compound, space group, system, method, remark, result, measured
Au4O3, I41/amd, -, r2SCAN+D3(BJ)-ATM, -, density of states within about 0.4 eV of the Fermi level 0.329 states/eV per atom, -
AgCr₄NiTe₈, "F-43m, #216", -, DFT (PBEsol), without LO-TO splitting, highest zone-center phonon frequency 239 cm-1, -
Zn₂GeSiP₄, "I-4, #82", -, AK13, -, hole mass (harmonic mean over directions) 0.385 m_e, -
Al4As3Sb, Pmm2, at 6 GPa, DSH, -, computed band gap 1.38 eV, -
Zn₃Te₂O, "Cmc2₁, #36", -, DFT (PBEsol), doubtful, mean electronic relative permittivity 9.061; mean lattice thermal conductivity at 300 K 5.465 W/(m K); mean lattice thermal conductivity at 300 K with a single isotope of each element 5.623 W/(m K); long-wavelength refractive index (mean over directions) 3.010, -
NbNi₂Al₃, "P4/mmm, #123", -, DFT (PBEsol), -, "resistivity times mean free path, ρλ (in the basal plane) 12.17 10⁻¹⁶ Ω m²; resistivity times mean free path, ρλ (along c) 12.03 10⁻¹⁶ Ω m²; Poisson's ratio (Hill average) 0.283; longitudinal speed of sound in a polycrystal 6.767 km/s; transverse speed of sound in a polycrystal 3.724 km/s; elastic Debye temperature 522.4 K", -
ErPdSb, "F-43m, #216", -, DFT (PBEsol), -, density of states within about 0.2 eV of the Fermi level 2.794 states/eV per atom; mean Fermi velocity 0.697 10⁵ m/s; spin polarisation near the Fermi level -91.47 %; largest spin moment on one atom 2.631 μB, -
Rb3MoO3F3, R3, -, optB88-vdW, -, lowest optical phonon at the zone centre (negative if imaginary) 50.97 cm⁻¹, -
HfPt₂, "I4/mmm, #139", -, TM, -, density of states within about 0.2 eV of the Fermi level 0.580 states/eV per atom; mean Fermi velocity 4.241 10⁵ m/s, -
IrO₂ (iridium oxide), "P4₂/mnm, #136", -, rev-vdW-DF2, -, volume 10.8 Å³/atom, volume 10.68 Å³/atom (diffraction)
Ga₆P₂AsSb₃, "P3m1, #156", -, PET-OMat-S (machine-learned potential), -, volume 25.8 Å³/atom, -
LiPd₅As, "P4/mmm, #123", -, SCAN, doubtful, density of states within about 0.2 eV of the Fermi level 0.412 states/eV per atom, -
delta′-NbN, P63/mmc, -, DFT (r2SCAN), -, "resistivity times mean free path, ρλ (in the basal plane) 28.95 10⁻¹⁶ Ω m²; resistivity times mean free path, ρλ (along c) 20.47 10⁻¹⁶ Ω m²", -
In₃AlNP₃, "Cm, #8", sheared by +1.8% between the [001] and [010] axes, MACE-MPA-0 (machine-learned potential), -, energy relative to the unstrained cell 0.626 meV/atom; shear stress 0.530 GPa, -
Ca4Mg2BiAsSb2, Pm, -, PET-MAD-S 1.6 (machine-learned potential), -, lowest optical phonon at the zone centre (negative if imaginary) 60.75 cm⁻¹, -
Zr₃Zn, "Pmmm, #47", -, WC, without LO-TO splitting, highest zone-center phonon frequency 206 cm-1, -
Na₂ThP₂, "P-3m1, #164", +1.5% axial strain in the [0001] direction, LDA+SOC, -, computed smallest direct gap 1.458 eV, -
PtS, P42/m, "+1.5% biaxial strain in the (001) plane, other dimensions held", DFT (PBEsol), -, "energy relative to the unstrained cell 8.294 meV/atom; mean in-plane stress, positive in tension 5.075 GPa", -
Ba₂TiTaO₆, "Fm-3m, #225", -, DFT (PBEsol), -, lowest optical phonon at the zone centre (negative if imaginary) 122.8 cm⁻¹; electron-phonon coupling constant λ 0.161; electrons' mean free path at 300 K 15.55 nm, -
Sn₂Ge₃S₂Se₃, "R3m, #160", -0.75% axial strain in the [0001] direction, hybrid DFT (HSE06), -, computed smallest direct gap 0.498 eV, -
Y₂AsN, "P4/mmm, #123", pressurized to 2.5 GPa, MACE-MPA-0 (machine-learned potential), -, volume 19.6 Å³/atom, -
In₃Ga₅P₈, "R3m, #160", -, PBE0-1/3+SOC, -, computed band gap 2.84 eV, -
K₂NaTlI₄, "P2/m, #10", -, DFT (PBEsol), -, computed smallest direct gap 3.287 eV, -
Hg₂Zn₂Se₃Te, "C2, #5", -, hybrid DFT (HSE06), -, volume 27.4 Å³/atom, -
Zn₆S₃TeSe₂, "C2, #5", -, DFT (PBEsol), -, hole mass (harmonic mean over directions) 0.273 m_e; shear modulus (Hill average) 30.21 GPa; Young's modulus (Hill average) 78.91 GPa; highest zone-centre vibration of the computed cell 301.5 cm⁻¹; energy of mixing from Zn2STe and Zn2SSe in the P-4m2 structure 3.364 meV/atom; Poisson's ratio (Hill average) 0.306, -
Sb₂O₂Se, "I4/mmm, #139", -, DFT (PBEsol), -, lowest optical phonon at the zone centre (negative if imaginary) -50.75 cm⁻¹, -
Ga₇P₂As₂Sb₃, "I-4m2, #119", -, DFT (PBEsol), -, bulk modulus 63 GPa, -
Mg₂Zn₃CdS₂Se₄, "P1, #1", "(100)-plane biaxial strain: -4.5%, cell clamped out of plane", DFT (PBEsol), without LO-TO splitting, highest zone-center phonon frequency 411 cm-1, -
Cr₃MnSn₂, "P4mm, #99", -, HSE03, -, elastic constant C33 307.3 GPa; elastic constant C44 83.16 GPa; Poisson's ratio (Hill average) 0.300; longitudinal speed of sound in a polycrystal 5.916 km/s; transverse speed of sound in a polycrystal 3.161 km/s; elastic Debye temperature 437.6 K, -
KNa₂Ag₃SbP, "R3m, #160", -, DFT (r2SCAN), -, density 4.629 g/cm³; mean distance to the nearest neighbour 2.809 Å; lattice constant a 5.743 Å; lattice constant c 21.16 Å; mean distance from the Ag site to its first shell of neighbours 2.465 Å, -
NiAs-type scandium monotelluride, -, -, DFT (PBEsol), -, volume 24.5 Å³/atom, -
MgZr₃N, "Pm-3m, #221", -, N12, -, density of states within about 0.2 eV of the Fermi level 0.455 states/eV per atom; shear modulus (Hill average) 87.26 GPa; Young's modulus (Hill average) 215.8 GPa; elastic constant C11 243.6 GPa; elastic constant C12 83.15 GPa; elastic constant C44 92.27 GPa, -